DFT results

With GFN1-xTB (tight binding), we obtain for monoclinic InGa$_{6}$AlN$_{8}$ in Cm (-1.5% uniaxial strain along [100]) an energy relative to the unstrained cell of 1.392 meV/atom and a uniaxial stress, positive in tension of -2.219 GPa.
Calculations on orthorhombic Ti$_{2}$N$_{2}$ClBr in Pmm2 (+0.75% biaxial strain in the (001) plane) with PBE+D3(BJ) (remark: without LO-TO splitting) yield a highest zone-center phonon of 628 cm⁻¹.
With r²SCAN0, we obtain for LaTaO4 in Cmmm a calculated band gap of 4.91 eV.
Calculations on orthorhombic Zr$_{2}$HfSiO$_{8}$ in Cmmm with r²SCAN (remark: doubtful: it includes the strain energy of another functional's geometry) yield a formation energy of -3.38 eV per atom.
Measurements on AlSb (F-43m) find a smallest direct gap of 2.22 eV (zincblende, 298 K, electroreflectance). With r²SCAN, we obtain for AlSb a calculated smallest direct gap of 2.003 eV.
Experiment gives unstrained BN (phase not stated) a band gap of 6.4 eV (300 K, indirect). With GGA-PBE, we obtain for w-BN in P63mc (+1.5% uniaxial strain along [0001]) a calculated band gap of 5.24 eV.
With RPBE, we obtain for cubic Ga$_{3}$AlN$_{4}$ in P-43m (+1.6% biaxial strain in the (001) plane) a volume of 12.2 Å³ per atom.
In experiments on FeTiO3 (R-3), the volume is 10.53 Å³/atom (diffraction). With PET-OMat-S (machine-learned potential), we obtain for ilmenite FeTiO$_{3}$ in R-3 a volume of 10.9 Å³ per atom.